DFT results

With r²SCAN, we obtain for tetragonal Cu₃AgMo₂Nb₂ (P4mm) a cell volume per atom of 15.2 Å³/atom.
With r2SCAN+D3(BJ), we obtain for hexagonal Mo₂NbHfS₈ (P6̄m2) a cell volume per atom of 19.2 Å³/atom.
With optB88-vdW, we obtain for AgCu2VSe4 (P-42m) a cell volume per atom of 24.7 Å³/atom.
With PBEsol, we obtain for monoclinic AlWO₄ (P2₁/c) a cell volume per atom of 10.1 Å³/atom. In the lab, AlWO4 (C2/m) shows a volume of 9.78 Å³/atom (diffraction).
With PBEsol, we obtain for tetragonal CrTi₄N₅ (I4/mmm) a cell volume per atom of 9.1 Å³/atom.
With LDA, we obtain for VRuGa (P63/mmc) a cell volume per atom of 13.1 Å³/atom.
With PET-OMAD-S (machine-learned potential), we obtain for tetragonal Mg₂CaBN₃ (I4/mmm) a cell volume per atom of 12.0 Å³/atom.
With PET-OMAD-S (machine-learned potential), we obtain for orthorhombic HgAg₂GeSe₂Te₂ (Fmm2) a cell volume per atom of 28.6 Å³/atom.
With r²SCAN, we obtain for SnSe (I4/m) a cell volume per atom of 34.1 Å³/atom. As measured, SnSe (Fm-3m) has a volume of 27.27 Å³/atom (diffraction).
Calculations on monoclinic Mg₂BaSi₂O₇ (C2/c) with HSE06 yield a cell volume per atom of 13.3 Å³/atom. Measurements on it find a volume of 13.19 Å³/atom (diffraction).
Calculations on orthorhombic CF₄ (Cmc2₁) (at 1 GPa) with rev-vdW-DF2 yield a cell volume per atom of 11.8 Å³/atom. Experimentally, CF4 (C2/c) at ambient pressure has a volume of 13.28 Å³/atom (diffraction).
With PBEsol, we obtain for orthorhombic SnSiO₄ (Cmmm) a cell volume per atom of 10.0 Å³/atom.
Calculations on C2N4O4Te3 (C2/c) (+1.2% uniaxial strain along [010]) with rVV10 (remark: doubtful: the cell isn't fully relaxed) yield a cell volume per atom of 17.5 Å³/atom.
With HSE06, we obtain for scheelite-type BaWO4 (I41/a) (-1.2% uniaxial strain along [001]) a cell volume per atom of 16.9 Å³/atom.
With WC, we obtain for hexagonal Ga₂Ni₄LuLa (P6̄m2) a cell volume per atom of 16.5 Å³/atom.
Calculations on orthorhombic Cu₃SrO₄ (Cmmm) with r2SCAN+rVV10 yield a cell volume per atom of 13.0 Å³/atom.
With PET-OMat-S (machine-learned potential), we obtain for NbMoC2 (P-62m) a cell volume per atom of 11.1 Å³/atom.
With rVV10, we obtain for monoclinic C₁₆H₁₁BrO (P2₁/c) (at 2 GPa) (remark: doubtful: the cell isn't fully relaxed) a cell volume per atom of 9.2 Å³/atom. In experiments on C16H11BrO (P21/c) at ambient pressure, the volume is 10.64 Å³/atom (153 K, diffraction).
Calculations on monoclinic AuAsSe (P2₁/m) (at 6 GPa) with PET-OMat-S (machine-learned potential) yield a cell volume per atom of 19.7 Å³/atom.
Calculations on hexagonal Hf₄C₂AsSe (P6̄m2) with SevenNet-0 (machine-learned potential) yield a cell volume per atom of 15.9 Å³/atom.
With r2SCAN+rVV10, we obtain for Cd3Pb2Se4Te (R3m) a cell volume per atom of 33.4 Å³/atom.
Calculations on Cd5Hg2STe6 (Cm) (+1.2% biaxial strain in the (001) plane) with PBEsol yield a cell volume per atom of 32.8 Å³/atom.
Calculations on trigonal ZnCd₃S₃Te (P3m1) (-2% uniaxial deformation along [112̄0]) with Stillinger-Weber (force field) yield a cell volume per atom of 25.2 Å³/atom.
Calculations on cubic AgLuKFrCl₆ (F4̄3m) with HSE06 yield a cell volume per atom of 30.5 Å³/atom.
Calculations on tetragonal Ni₅Pd₄Fe₄ (I4/m) with EAM (force field) yield a cell volume per atom of 12.5 Å³/atom.
With MACE-MPA-0 (machine-learned potential), we obtain for Y5NiSe4 (I4/m) (+0.8% biaxial strain in the (001) plane) a cell volume per atom of 24.5 Å³/atom.
Calculations on CaLaPTe (R3m) with SevenNet-0 (machine-learned potential) yield a cell volume per atom of 30.1 Å³/atom.
Calculations on monoclinic AlIn₅P₄Sb₂ (Cm) (-0.5% uniaxial deformation along [010]) with optPBE-vdW yield a cell volume per atom of 28.8 Å³/atom.
Calculations on tetragonal InAu₂AgSb₂ (P4̄m2) with PBEsol yield a cell volume per atom of 23.2 Å³/atom.
Calculations on orthorhombic PtPd₇W (Imm2) with PET-OMat-S (machine-learned potential) yield a cell volume per atom of 15.2 Å³/atom.
With MACE-MPA-0 (machine-learned potential), we obtain for monoclinic BiLuSi₂O₇ (C2) a cell volume per atom of 13.4 Å³/atom.
Calculations on monoclinic LaY₃Ge₂Mo₂O₁₆ (C2) (-1.5% equibiaxial strain in (010)) with PBEsol yield a cell volume per atom of 11.9 Å³/atom.